Crystal; Symmetry; Functional; Cell volume per atom [Å3/atom]; experimental value
LiCdPO4; I-4; r2SCAN+rVV10; 12.6; LiCdPO4 (Pna21): volume = 11.54 Å³/atom (diffraction)
praseodymium oxytelluride; I4/mmm; r²SCAN; 21.9; volume = 21.16 Å³/atom (diffraction)
Zr2Sb; I4/mmm; r²SCAN; 22.7; -
boron monoselenide; R3m; optB88-vdW; 16.6; -
Heusler Ni2TiGa; Fm-3m; r²SCAN; 12.4; volume = 12.71 Å³/atom (diffraction)
Ba3Tb8HgPd4O20; I4/m; r²SCAN; 13.9; -
Cs2KH3; P4/mmm; r2SCAN+rVV10; 24.2; -
Sr2Pd6Sb; C2/m; r²SCAN; 20.1; -
CaLa4H14; I4/m; r²SCAN; 11.1; -
ThIrIn; P-62m; r²SCAN; 22.7; -
Be4AsTe2I; I-4; r2SCAN+rVV10; 21.5; -
GaAlPSe; R-3m; optB86b-vdW; 22.8; -